GGA-PBEsol gives β-Si3N4 [P63/m] (+1% biaxial strain in the (0001) plane) (remark: without LO-TO splitting) an ω_max(Γ) of 1023 1/cm. Measurements on unstrained Si3N4 (beta, P63/m) find a highest zone-centre phonon of 1045 cm⁻¹ (ceramic, 300 K, micro-Raman).
PBEsol+D3(BJ) gives Zn2SnSiN4 [I-4] (-1% biaxial strain in the (001) plane) a computed energy band gap of 1.48 eV.
PET-MAD-S 1.6 (machine-learned potential) predicts that ZnZrMg [P4/nmm] (under biaxial strain of +3.6% in the (001) plane, other dimensions fixed) (remark: doubtful: it relaxed to a cell whose proportions differ from the given one's by over 8%) has a lowest optical phonon frequency at Γ (imaginary shown as negative) of 81.00 1/cm.
GGA-PBEsol gives AuCs₂Br [R3m] a formation energy per atom of -1.00 eV/atom.
rev-vdW-DF2 gives CuBaGe₃ [I4mm] a lowest optical phonon frequency at Γ (imaginary shown as negative) of 86.29 1/cm.
vdW-DF-C09 gives MgCdInBi [Pmmm] (-2.4% uniaxial strain along [001]) a lowest optical phonon frequency at Γ (imaginary shown as negative) of 30.69 1/cm.
GGA-PBEsol gives CoFeSrSi₂ [I-4m2] a formation energy per atom of -0.52 eV/atom.
r2SCAN meta-GGA predicts that BiIn₂LaTe₃S [Pm] has a formation energy per atom of -0.79 eV/atom.
GGA-PBEsol gives Na₂RbH₃ [Immm] (uniaxial [001] strain of +0.75%) a cell volume per atom of 18.1 Å³ per atom.
HSE06+BSE predicts that scheelite-type VYO₄ [I4₁/a] has a binding energy Eb of the lowest-energy direct exciton of 1.048 eV, an optical gap (lowest bright exciton) of 3.856 eV and an index of refraction at 589 nm (excitons included) of 2.251. When VYO4 (tetragonal, I41/amd) is measured, the refractive index is 2.1 (single crystal, average index).
LMBJ gives SnNa₂GeCl₆ [R3] (uniaxial [1-100] strain of -1.5%) a computed direct band gap of 4.658 eV.
GGA-PBEsol gives Pd₂ZrCeSb₂ [C2/m] a shortest Pd nearest-neighbour distance of 2.680 angstrom and a largest Pd–ligand distance in the first coordination shell of 2.929 angstrom.
GGA-PBEsol gives KRh2P2 [I4/mmm] a formation energy per atom of -0.76 eV/atom.
r²SCAN+rVV10 gives InLu₇O₁₂ [Pm] (remark: doubtful) a mh* (harmonic average over directions) of 2.200 m_e.
HISS gives Ga₃In₂P₃Te₂Se [Pmm2] a cell volume per atom of 25.4 Å³ per atom.
r²SCAN+rVV10 gives 1T-MoTe₂ a cell volume per atom of 26.0 Å³ per atom. In the lab, MoTe2 (P63/mmc) shows a volume of 24.96 Å³/atom (diffraction).
BEEF-vdW gives ZrMgBaSe₄ [P4/nbm] a computed energy band gap of 2.43 eV.
HSE06 hybrid DFT gives La₂SrSe₂F₄ [I4/mmm] (keeping the SrLa₂S₂F₄ lattice) (remark: without LO-TO splitting) an ω_max(Γ) of 397 1/cm.
r2SCAN meta-GGA gives Ba2MgAs2 [Cmc21] an ε(0) of 15.8.
r²SCANh gives BeMgGe₂P₄ [I-4] (under biaxial strain of -2.4% in the (001) plane) a computed energy band gap of 1.87 eV.
r2SCAN meta-GGA predicts that Mo₄Re₂TaTi [R-3m] has a phonon-limited basal-plane resistivity at 300 K of 6.433 μΩ·cm, a phonon-limited resistivity along the c axis at 300 K of 6.683 μΩ·cm, a dimensionless electron–phonon coupling λel-ph of 0.180 and a conduction-electron mean free path at 300 K of 21.82 nm.
r²SCAN+D3(BJ) predicts that ZnAgRbO₂ [I4mm] (remark: doubtful: the gap is so narrow that the bands may be crossed or inverted) has a computed energy band gap of 0.13 eV.
r2SCAN meta-GGA predicts that GaAuNiLa [R3m] has a formation energy per atom of -0.59 eV/atom.
r2SCAN meta-GGA gives Ag₄CuCd [C2/m] a lowest optical phonon frequency at Γ (imaginary shown as negative) of 60.56 1/cm.
r2SCAN meta-GGA gives Cd₃S₂Se [Immm] a computed direct band gap of 0.317 eV.
r2SCAN meta-GGA predicts that ordered Mg₀.₇₅Cd₀.₂₅O [Pmmm] (uniaxial [100] strain of +0.75%) has a lattice parameter along the a axis of 3.083 angstrom, a unit-cell edge length b of 4.370 angstrom, a length of lattice vector c of 6.202 angstrom, a mass per unit volume of 4.955 g cm⁻³, an average nearest-neighbour interatomic distance of 2.127 angstrom and a shortest Mg nearest-neighbour distance of 2.073 angstrom.
SevenNet-0 (machine-learned potential) gives TiTaW6 [Amm2] a polycrystalline shear modulus in the Voigt-Reuss-Hill approximation of 43.21 GPa, a VRH Young's modulus of 122.8 GPa, a Hill-averaged Poisson ratio of 0.421, a longitudinal sound velocity vl (polycrystalline) of 4.339 km s⁻¹, a vt (polycrystal) of 1.599 km s⁻¹ and a Debye characteristic temperature from elastic data of 212.9 K.
r2SCAN meta-GGA gives SnTi₂CaSrO₈ [Cm] (remark: doubtful: the cell and its end members may not have kept one structure) a Ca₂Ti₂SnO₈–Sr₂Ti₂SnO₈ mixing energy (C2/m endmembers as reference) of 6.222 meV atom⁻¹.
GGA-PBEsol gives TcCsRb₂O₄ [I-4] a formation energy per atom of -1.56 eV/atom.
optB88-vdW predicts that LaIrSiP [P4/nmm] has a density of states within about 0.2 eV of the Fermi energy of 0.352 states/eV per atom.
GGA-PBEsol gives GaAl₃SrBaO₈ [P3] an orientationally averaged electronic relative permittivity εr,∞ of 3.239, a directionally averaged long-wavelength refractive index of 1.800 and a birefringence Δn (ne − no) of -0.041.
WC predicts that SnAlRe [I4mm] has a cell volume per atom of 16.4 Å³ per atom.